As measured, CePO4 (P21/c) has a volume of 12.48 Å³/atom (diffraction). Within r2SCAN, cerium phosphate (I4_1/a, No. 88) is found to have a V/N of 12.1 Å3/atom.
BNTiV (Cmcm, No. 63) was studied in r2SCAN, where its ρ equals 5.53 g/cm3, its energy above the convex hull of competing phases equals 43 meV atom⁻¹, its cohesion energy equals 6.47 eV/atom and its N(EF) equals 0.50 per eV per atom.
Within r2SCAN+U, CsFeNaO3 (Cmcm, No. 63) is found to have a magnetic moment of 0.00 Bohr magnetons per atom.
Within r2SCAN, CoFeNa2O4 (P2/m, No. 10) is found to have a magnetic moment of 0.00 Bohr magnetons per atom.